Simulation summary

Task: estimate the r²SCAN result for η-AuSn4 (Ccce) (-0.8% uniaxial strain along [001]).
Answer: volume 25.4 Å³ per atom
When unstrained AuSn4 (Aea2) is measured, the volume is 24.84 Å³/atom (diffraction).

Q: What does GGA-PBEsol give for Ga4As3Sb (P-4m2) (remark: without LO-TO splitting)?
A: The highest optical phonon frequency at Γ is 259 cm⁻¹.